crystal; space group; system; method; remark; result; experiment
indium gallium aluminum phosphide In3Ga2AlP6; Pmm2; -; DFT (PBEsol); -; bulk elastic modulus 75 GPa; -
intermetallic Ba4Tl3InBi4; Cm; at the lattice parameters of Ba4Tl3InSb4; HSE06 hybrid DFT; -; theoretical band gap 0.92 eV; -
intermetallic Zr2WRh; P4/mmm; -; DFT (PBEsol); -; "c13 129.8 GPa; c33 271.8 GPa; c44 66.25 GPa; Drude ħω_p (rms average over x, y and z) 4.774 eV; ab-plane unscreened plasma frequency 4.981 eV; Drude plasma energy ħω_p along the c axis 4.330 eV"; -
CsClF6; R-3; -; vdW-DF3-opt1; without LO-TO splitting; highest optical phonon frequency at Γ 577 cm^-1; -
MgPb2SnS4; P2/m; -1.2% uniaxial strain along [100]; PET-OMat-S (machine-learned potential); -; lowest q = 0 optical phonon frequency ν_opt (minus sign if imaginary) 33.56 cm^-1; -
TlCaSbBr2Cl4; C2; -; DFT (PBEsol); -; formation energy -1.40 eV/atom; -
intermetallic TiPtIn; P63/mmc; -; HSE06 hybrid DFT; without LO-TO splitting; highest optical phonon frequency at Γ 221 cm^-1; -
Hf3TiN3; R3m; -; r2SCAN+D3(BJ)-ATM; -; V/N 12.5 Å³/atom; -
intermetallic Ni2AuCd; P4/mmm; +1% strain along the [100] axis, no transverse cell relaxation; WC; -; "density of states N(E) averaged over approximately EF ± 0.2 eV 1.028 states/eV per atom; mean magnitude of the group velocity on the Fermi surface 2.777 10⁵ m/s"; -
ordered MgSe0.75Te0.25; R3m; -; HSE06 hybrid DFT; -; theoretical band gap 2.43 eV; -
Nb2MoAl; P42/mmc; -; HSE06 hybrid DFT; -; formation energy -0.24 eV/atom; -
TiAg3LiSe2S2; Cmm2; -; r2SCAN meta-GGA; doubtful; electron effective mass m* 1.78 m0; -
tin silicide SnSi11; P3m1; -; DFT (PBEsol); -; formation energy 0.07 eV/atom; -
ordered Mg0.375Hg0.125Zn0.5Te; P3m1; -; HSE06 hybrid DFT; -; electron effective mass m* 0.13 m0; -
hexagonal CoMnGe; P63/mmc; uniaxially strained by +3% along [11-20]; vdW-DF-cx; -; V/N 11.9 Å³/atom; -
SiC; P-6m2; uniaxially strained by +0.5% along [11-20]; rev-vdW-DF2; without LO-TO splitting; highest optical phonon frequency at Γ 993 cm^-1; unstrained SiC (3-layer polytype, F-43m): highest zone-centre phonon 795 cm⁻¹ (Raman)
intermetallic ZrAuZnSn; Pmmm; -; MS1; -; formation energy -0.51 eV/atom; -
intermetallic Nb3Ru; C2/m; -; PET-OMat-S (machine-learned potential); -; V/N 17.0 Å³/atom; -
Al6P5As; Pmm2; -; DFT (PBEsol); -; "hole eff. mass (directional harmonic avg.) 0.426 m0; Hill-averaged shear modulus GH 44.67 GPa; isotropic Young's modulus in the Voigt–Reuss–Hill (VRH) scheme 113.9 GPa; ν_VRH 0.275; empirically estimated Vickers hardness 6.745 GPa"; -
intermetallic Mg5Cu3; Cmmm; at the lattice parameters of Mg5Au3; r2SCAN+SOC; -; theoretical band gap 0.00 eV; -
intermetallic MgCd2Pd3Zn2; Immm; -; PET-MAD-S 1.6 (machine-learned potential); -; bulk elastic modulus 104 GPa; -
titanium nickel phosphide TiNi6P4; P-6m2; -; SevenNet-l3i5 (machine-learned potential); -; bulk elastic modulus 205 GPa; -
intermetallic Y6Co4NiPd; I4/mmm; uniaxially strained by -1.2% along [100]; HSE06 hybrid DFT; -; theoretical band gap 0.00 eV; -
ordered MgS0.5Se0.5; R-3m; -; MN15; -; theoretical Eg (direct) 5.540 eV; -